Simulation summary

Crystal; Space group; Case; measured; Theory; Remark; Result
Cs1 I3 Pb1; No. 63; biaxially strained by -0.8% in the (001) plane; unstrained Cs1 I3 Pb1 (phase not stated): refractive index = 2.46 (at 435 nm); HSE06; -; "onset of strong absorption (10 per μm) 3.262 eV; reflectance at 589 nm 15.90 %; refractive index at 589 nm 2.326; extinction coefficient at 589 nm 0.000; refractive index at 193 nm 1.422; extinction coefficient at 193 nm 0.569"
Cu5 Si4 W1; No. 123; -; -; HSE06; -; formation energy 0.37 eV/atom
Ag6 Al1 Ga1 Mg8; No. 139; -; -; LDA; doubtful: it includes the strain energy of another functional's geometry; formation energy -0.20 eV/atom
Br1 La1 O1; No. 129; at the lattice parameters of YOBr; unstrained Br1 La1 O1 (P4/nmm): optical gap = 5.35 eV (powder, diffuse reflectance edge); M05; -; calculated smallest direct gap 6.085 eV
Mo6 Si1 Sn1; No. 123; -; -; PBEsol; -; "elastic constant C33 298.1 GPa; elastic constant C44 101.1 GPa; Poisson's ratio (Hill average) 0.390; longitudinal speed of sound in a polycrystal 5.701 km/s; transverse speed of sound in a polycrystal 2.419 km/s; elastic Debye temperature 327.2 K"
Fe1 N2 Zr4; No. 63; in the ferromagnetic phase; -; SOGGA; doubtful: it includes the strain energy of another functional's geometry; formation energy -1.24 eV/atom
Cr2 S4 Zr1; No. 12; spins antiparallel between neighbouring (100) planes; -; HSE06; -; largest spin moment on one atom 3.385 μB
L21 MnCo2Si; -; biaxially strained by +1% in the (111) plane; unstrained MnCo2Si (Fm-3m): volume = 11.09 Å³/atom (diffraction); PET-OMat-S (machine-learned potential); -; volume 11.3 Å³/atom